Computed values

According to DFT (r2SCAN), Ta3Ni5 (space group P4/mmm) has a cell volume per atom of 13.3 Å³/atom.
According to DFT (r2SCAN), La2AlNbO6 (space group P-1) has a cell volume per atom of 12.2 Å³/atom.
At the DFT (PBE) level, Be5Al (space group F-43m) shows a cell volume per atom of 9.3 Å³/atom.
At the DFT (r2SCAN) level, rhombohedral Ba3Tm2O6 (space group R3, No. 146) shows a cell volume per atom of 18.1 Å³/atom.
According to HSEsol, orthorhombic Cs2AgIBr2 (space group Pnma, No. 62) has a cell volume per atom of 40.3 Å³/atom.
At the DFT (r2SCAN) level, orthorhombic EuIrGaSn (space group Amm2, No. 38) shows a cell volume per atom of 21.8 Å³/atom.
According to DFT (PBE), rhombohedral CsGdS2 (space group R-3m, No. 166) has a cell volume per atom of 30.1 Å³/atom. As measured, it has a volume of 29.41 Å³/atom (293 K, diffraction).
At the DFT (r2SCAN) level, BaCuSi2O6 (space group P4/mmm) shows a cell volume per atom of 14.2 Å³/atom. Experimentally, BaCuSi2O6 (I41/acd) has a volume of 13.86 Å³/atom (diffraction).
At the DFT (r2SCAN) level, PbBiO2F (space group P-1) shows a cell volume per atom of 17.8 Å³/atom.
At the DFT (r2SCAN) level, trigonal Ca2PaSi6 (space group P-3m1, No. 164) shows a cell volume per atom of 21.7 Å³/atom.
At the DFT (r2SCAN) level, cubic Cu6VO8Br (space group Fm-3m, No. 225) shows a cell volume per atom of 11.4 Å³/atom.
According to DFT (PBE), L12 MnNi3 (space group Pm-3m) has a cell volume per atom of 11.3 Å³/atom. Experiment gives it a volume of 11.60 Å³/atom (diffraction).
At the DFT (PBE) level, tetragonal RbMnF4 (space group I4/mcm, No. 140) shows a cell volume per atom of 18.6 Å³/atom. As measured, RbMnF4 (P21/c) has a volume of 15.33 Å³/atom (293 K, diffraction).
At the DFT (r2SCAN) level, CsYF4 (space group Fmmm) shows a cell volume per atom of 18.4 Å³/atom.
At the DFT (PBE) level, rhombohedral Ba3Lu4O9 (space group R32, No. 155) shows a cell volume per atom of 16.6 Å³/atom. Experiment gives Ba3Lu4O9 (R3) a volume of 16.24 Å³/atom (diffraction).
At the r2SCAN+rVV10 level, tetragonal MgMnGe (space group P4/nmm, No. 129) shows a cell volume per atom of 17.3 Å³/atom. Experiment gives it a volume of 17.14 Å³/atom (diffraction).